Computed values

r2SCAN gives Ca3Al2Si2 (space group Immm) a bulk modulus of 53 GPa.
r2SCAN predicts that NbW2B4 (space group Immm) has a bulk modulus of 337 GPa.
r²SCAN+rVV10 predicts that LaRhGa4 (space group Pmma) has a bulk modulus of 97 GPa.
PBEsol predicts that LaMgGa (space group P-62m) has a bulk modulus of 54 GPa.
r2SCAN gives Ta7Cr (space group R-3m) a bulk modulus of 185 GPa.
r2SCAN predicts that NaCl-type ScS has a bulk modulus of 107 GPa.
r²SCAN+U gives LiTlNiF6 (space group P42nm) a bulk modulus of 72 GPa.
r2SCAN gives Zr4InSn7 (space group I-4m2) a bulk modulus of 92 GPa.
r²SCAN+rVV10 predicts that HfGeTe3 (space group Pnma) has a bulk modulus of 22 GPa.
r²SCAN+rVV10 gives SrGa2Te4 (space group Cccm) a bulk modulus of 28 GPa.
r2SCAN predicts that Ca3Al2Ge2 (space group Immm) has a bulk modulus of 51 GPa.
r2SCAN gives BaCrF7 (space group P21/c) a bulk modulus of 35 GPa.
r2SCAN gives Hf2Zr2AuC3 (space group P63/mmc) a bulk modulus of 190 GPa.
r2SCAN predicts that chalcopyrite MgSiAs2 (space group I-42d) has a bulk modulus of 66 GPa.
r2SCAN gives NdNiSi2 (space group Cmcm) a bulk modulus of 122 GPa.
r²SCAN+rVV10 predicts that ErNbN2 (space group P63/mmc) has a bulk modulus of 262 GPa.
r2SCAN predicts that Zr3Ti3N (space group Fd-3m) has a bulk modulus of 125 GPa.
r2SCAN gives NbVGeC (space group P63mc) a bulk modulus of 198 GPa.
r2SCAN gives YZrFe4 (space group F-43m) a bulk modulus of 118 GPa.
r²SCAN+rVV10 gives BaIn (space group Cmcm) a bulk modulus of 23 GPa.
r2SCAN gives CuAuS3 (space group C2/c) a bulk modulus of 22 GPa.
r²SCAN+U+rVV10 gives HoCrTeO6 (space group P-31c) a bulk modulus of 172 GPa.
PBEsol predicts that NaB6 (space group Pm-3m) has a bulk modulus of 137 GPa.
r2SCAN predicts that LuMoO4 (space group P-1) has a bulk modulus of 112 GPa.
r2SCAN gives Hf2ZrN4 (space group Pnma) a bulk modulus of 239 GPa.
r2SCAN predicts that Y3InS6 (space group R3) has a bulk modulus of 76 GPa.
r²SCAN+rVV10 gives Pb3CdSe4 (space group R-3m) a bulk modulus of 59 GPa.
r²SCAN+rVV10 gives NbNi2Te3 (space group P21/m) a bulk modulus of 38 GPa.
In the lab, CrVO4 (orthorhombic CrVO4-type (phase III), Cmcm) shows a bulk modulus of 63 GPa (300 K, high-pressure powder XRD). r²SCAN+U predicts that alpha-MnMoO4-type CrVO4 (space group C2/m) has a bulk modulus of 163 GPa.
r²SCAN+rVV10 gives Rb2BaBr4 (space group I-42d) a bulk modulus of 22 GPa.
r²SCAN+U predicts that LiAl(CO3)2 (space group R-3) has a bulk modulus of 88 GPa.
r²SCAN+U gives double perovskite Sr2CuTeO6 a bulk modulus of 134 GPa.